First-principles data

r²SCAN run on Na2CuCoF6 (No. 2) finished: average volume per atom = 11.6 Å³ per atom
r2SCAN+U run on CoScF6 (No. 14) finished: maximum atomic magnetic moment μ_max = 3.12 Bohr magnetons, μ0M = 0.00 T, energy change from FM to the most stable non-FM ordering = -113.8 meV per magnetic atom
r2SCAN+rVV10 run on UNBr (P63/mmc) finished: average volume per atom = 20.2 Å³ per atom; vs lab value: UNBr (P4/nmm): volume = 20.61 Å³/atom (diffraction)
r²SCAN run on BeFeN2 (No. 122) finished: maximum atomic magnetic moment μ_max = 2.27 Bohr magnetons, μ0M = 0.00 T, magnitude of the spin polarization at the Fermi level = 0.0 %, energy change from FM to the most stable non-FM ordering = -173.1 meV per magnetic atom
r²SCAN run on L12 Fe3Pt (Pm-3m) finished: D_calc = 11.46 g/cm^3, cohesion energy = 5.07 eV atom⁻¹, DOS(EF) = 0.93 per eV per atom
r²SCAN run on VRh3 (No. 194) finished: average volume per atom = 13.4 Å³ per atom; vs lab value: VRh3 (Pm-3m): volume = 13.66 Å³/atom (diffraction)
r2SCAN+rVV10 run on CsCoO2 (No. 64) finished: D_calc = 5.05 g/cm^3, E_hull (compound itself excluded from the hull) = -18 meV atom⁻¹, cohesion energy = 4.36 eV atom⁻¹
r²SCAN run on CrFeP2 (P21/m) finished: net magnetic moment μ = 0.00 μB per atom
r2SCAN+D4 run on (PCl3)(P4O9) (No. 146) finished: net magnetic moment μ = 0.00 μB per atom
HSE06 run on AuNbI6 (No. 163) finished: calculated minimum direct band gap = 0.45 eV
r²SCAN run on LaNi4Cu (No. 187) finished: net magnetic moment μ = 0.17 μB per atom
HSE06 run on LaZnNS (No. 186) finished: calculated minimum direct band gap = 3.41 eV, D_calc = 5.33 g/cm^3